First-principles data

cadmium indium chloride (CdIn₂Cl₆) (P312); HSE06; calculated energy gap 3.13 eV
Pb7O4(BO3)Br3 (C2/c); r²SCAN; volume per atom 21.8 A^3/atom [expt.: volume 21.17 Å³/atom (293 K, diffraction)]
orthorhombic germanium disulfide; DD-r²SCANH with spin-orbit coupling; calculated energy gap 4.17 eV [expt.: GeS2 (amorphous): optical gap 3.2 eV (298 K, approximate)]
Al₂GeSe₃Br₂ (P3̄m1), element: Se; r²SCAN, with a core hole; average Se 3d5/2 binding energy (core-hole method) 55.70 eV; range of Se 3d5/2 core-level binding energies across sites 1.65 eV
copper aluminum sulfide (Cu₃AlS₄) (P4̄3m); anisotropic Eliashberg theory in PBEsol; anisotropic Eliashberg Tc 0.0 K
kappa-alumina; PBEsol; high-frequency dielectric constant ε∞ 3.26; lowest zone-center optical phonon frequency 133 1/cm; wavenumber of the highest vibrational mode at the Brillouin zone center with TO–LO splitting 923 1/cm; reciprocal effective permittivity for polarons (1/ε∞ − 1/ε0) 0.223 [expt.: Al2O3 (phase not stated): electronic permittivity 3.1]
ScPtAl intermetallic (Pnma); PBE; volume per atom 17.7 A^3/atom
strontium copper oxide (SrCu₂O₂) (I4₁/amd); r²SCAN+rVV10; volume per atom 14.3 A^3/atom
Cu₂GaAlSe₂S₂ (C2); r²SCAN; mass density 4.62 g/cm^3; ΔE vs. competing phases 30 meV/atom; E_coh 3.89 eV atom⁻¹
SrLaBr5 (P21/c); r²SCAN; Debye sound velocity 1.85 km s⁻¹; maximum sound velocity over all directions 3.47 km s⁻¹; minimum sound velocity over all directions 1.22 km s⁻¹; Zac (polycrystalline) 14.8 MRayl; κ_min (Cahill, 300 K) 0.35 W/mK
strontium scandium palladium phosphide (Sr₂ScPd₇P₃) (I4̄m2); r²SCAN; mass density 7.56 g/cm^3; ΔE vs. competing phases 15 meV/atom; E_coh 4.53 eV atom⁻¹; DOS at the Fermi level 0.35 per eV per atom
CsBr2F (Pmc21); r²SCAN; net magnetic moment μ 0.00 μ_B/atom
LiGaSi2O6 (C2/c); HSE06, of the electrons alone, at long wavelengths; birefringence magnitude 0.014; index of refraction (n) 1.684
cesium osmium tungsten oxide (Cs₂OsWO₈) (I4̄2m), gap: HSE06, wavelength: 589, thickness: 500; r²SCAN with independent particles and HSE06's gap, where absorption reaches 1 per μm; absorption onset (α = 1 μm⁻¹) 2.13 eV
RbBa₂Si₂Cl (Cmmm); PBEsol; formation enthalpy -0.95 eV atom⁻¹
Na₃(BF₄)F₂ (P2₁/m); r²SCAN+rVV10; volume per atom 11.8 A^3/atom